Simulation summary

VSn4S6Se4 [P3m1, no. 156] by HSE06+D3(BJ) => calculated band gap 0.00 eV
LaAg3Sb2 [P-3m1, no. 164] by SevenNet-l3i5 (machine-learned potential) => lowest optical-branch frequency at the BZ center (negative for an imaginary mode) 36.69 1/cm
InGa2TeSe2 [P3m1, no. 156], external pressure of 1 GPa by HSE06+D3 => calculated E_g^dir 0.923 eV
SrPb3 [R-3m, no. 166] by PET-OMAD-S (machine-learned potential) => E_form -0.38 eV atom⁻¹
MnSi2 [Fm-3m, no. 225] by SCAN => volume 14.1 Å³/atom
AuCu [Pm-3m, no. 221], (001) in-plane biaxial strain of -2.4% by GGA-PBEsol => volume 14.2 Å³/atom [measured: unstrained AuCu (P4/mmm): volume 14.39 Å³/atom (diffraction)]
Fe4Pt [I4/m] by GGA-PBEsol => E_form -0.05 eV atom⁻¹
Nb3Ru5Ni4 [Pmmm] by r2SCAN meta-GGA => θ_D^el 484.1 K
Eu2H3Cl [P-3m1, no. 164], (0001) in-plane biaxial strain of +0.8% by DFT-LDA => largest local magnetic moment (spin contribution) 6.801 μ_B
CsCl-type CaO, external pressure of 2 GPa by MACE-MPA-0 (machine-learned potential) => volume 12.5 Å³/atom [measured: CaO (Fm-3m) at ambient pressure: volume 13.92 Å³/atom (300 K, diffraction)]
MoCoGaC [P6_3mc, no. 186] by HISS => volume 11.4 Å³/atom
CoCu3Al [I4mm, no. 107] by WC => calculated band gap 0.00 eV
CaSnTi2O6 [P4mm] by r2SCAN meta-GGA => density 4.574 g/cm³, a-axis length 3.779 angstrom, avg. NN distance at the Sn site (8 neighbors) 2.581 angstrom
BaCa2Zn2CdIn [R3m, no. 160] by r2SCAN meta-GGA => E_form -0.33 eV atom⁻¹
CsRuO3 [P2_1/c, no. 14] by r²SCAN0 (remark: not the ground state; doubtful) => largest local magnetic moment (spin contribution) 0.671 μ_B
Ca2AuGe2 [C2/m, no. 12] by BEEF-vdW => DOS near E_F (about ±0.2 eV) 0.306 states/eV per atom
Al8PAs5Sb2 [R3m, no. 160], (11-20) in-plane biaxial strain of +1% by HSE06 hybrid DFT => calculated E_g^dir 1.368 eV, E_strain 2.068 meV/atom, average in-plane normal stress (+ tensile, − compressive) 1.487 GPa
delta-TiH2, -1% strain applied along the [110] axis by r2SCAN meta-GGA => density 3.863 g/cm³, nearest-neighbor distance averaged over all atoms 1.907 angstrom, shortest Ti–X distance (X in the first shell) 1.907 angstrom, largest Ti–ligand distance in the first coordination shell 1.916 angstrom, average lateral strain 0.596 % [measured: unstrained TiH2 (fcc, Fm-3m): density 3.75 g/cm³]
Ti2MnIr2PdSn2 [P-4m2, no. 115] by r2SCAN meta-GGA => density 11.73 g/cm³, nearest-neighbor distance averaged over all atoms 2.699 angstrom, a-axis length 4.203 angstrom, lattice constant c 7.044 angstrom, avg. NN distance at the Sn site (14 neighbors) 2.920 angstrom
FeTe3 [P2_1/m, no. 11] by rev-vdW-DF2 => density 7.363 g/cm³, nearest-neighbor distance averaged over all atoms 2.631 angstrom, a-axis length 6.241 angstrom, b lattice parameter 3.526 angstrom, lattice constant c 9.398 angstrom, avg. NN distance at the Fe site (8 neighbors) 2.745 angstrom
CrRhPd6 [P4/mmm, no. 123], (110) in-plane biaxial strain of -3% by r2SCAN meta-GGA (remark: doubtful) => volume 14.4 Å³/atom
MnAc2O4 [I4/mmm, no. 139] by GGA-PBEsol => volume 14.3 Å³/atom
TaNiPt [C2/m, no. 12] by r2SCAN meta-GGA => shortest Ta–X distance (X in the first shell) 2.506 angstrom, largest Ta–ligand distance in the first coordination shell 2.825 angstrom
MnCo3Pt2Ni2 [P-4m2], at 8 GPa by GGA-PBEsol => volume 11.5 Å³/atom